Fd-3m Si(100) on P42/mnm GeO2(100)
functional: r2SCAN+rVV10
W_sep: 2.07 J/m²
minimum atom–atom distance between film and substrate: 1.63 Å
interface dipole: -0.887 eV

orthorhombic CaAg (001)/cubic HfIr3 (100), lattice match 3
functional: r2SCAN+rVV10
W_sep: 3.28 J/m²
minimum atom–atom distance between film and substrate: 2.73 Å
contact potential difference (CPD): -2.02 eV

cubic LuN (100) on an orthorhombic AlGaN2 (100) [wurtzite (11-20)] substrate
functional: r2SCAN+rVV10 with HSE06 band edges
VBO (LuN relative to AlGaN2): 1.79 eV
CBO (LuN relative to AlGaN2): -1.54 eV

orthorhombic YAlO3 (100)/monoclinic InNbO4 (110)
functional: r2SCAN+rVV10
W_sep: 2.26 J/m²
minimum atom–atom distance between film and substrate: 1.86 Å
interface dipole: -0.142 eV

trigonal MgBe2N2 (0001)/tetragonal CuGaS2 (101)
functional: r2SCAN+rVV10
W_sep: 0.617 J/m²
minimum atom–atom distance between film and substrate: 2.00 Å
interface dipole: -0.790 eV

rhombohedral RbLuS2 (10-11)/cubic Si (100)
functional: r2SCAN+rVV10
W_sep: 1.04 J/m²
minimum atom–atom distance between film and substrate: 2.19 Å
interface dipole: -2.45 eV

YCu4Al2 (I4/mmm)
functional: r²SCAN
bulk modulus B: 120 GPa

orthorhombic Zn2PN3 (100)/HfO2 (010) [Pbca]
functional: r2SCAN+rVV10
W_sep: 2.98 J/m²
minimum atom–atom distance between film and substrate: 1.89 Å
interface dipole: -1.62 eV

B-type Sc2O3 (C2/m)
functional: r²SCAN
shear elastic modulus: 85 GPa
Young modulus: 221 GPa
lab value: Sc2O3 (Ia-3): shear modulus 90.52 GPa (sonic resonance), Young's modulus 228 GPa (polycrystal, 99.8% dense, ultrasonic pulse-echo)

tetragonal CrO2 (110)/cubic Cu (111), lattice match 3
functional: r2SCAN+rVV10
W_sep: 2.28 J/m²
minimum atom–atom distance between film and substrate: 1.91 Å
contact potential difference (CPD): 1.09 eV

cubic Pt (110) deposited on hexagonal TlInS2 (10-12), lattice match 2
functional: r2SCAN+rVV10 with HSE06 band edges
remark: this method failed a lab check: a barrier's change between two metals on one substrate
n-SBH: -0.132 eV
p-SBH: 0.916 eV

tetragonal Nb5Se4 (100)/cubic BaF2 (110)
functional: r2SCAN+rVV10
minimum atom–atom distance between film and substrate: 3.18 Å
interface dipole: 0.141 eV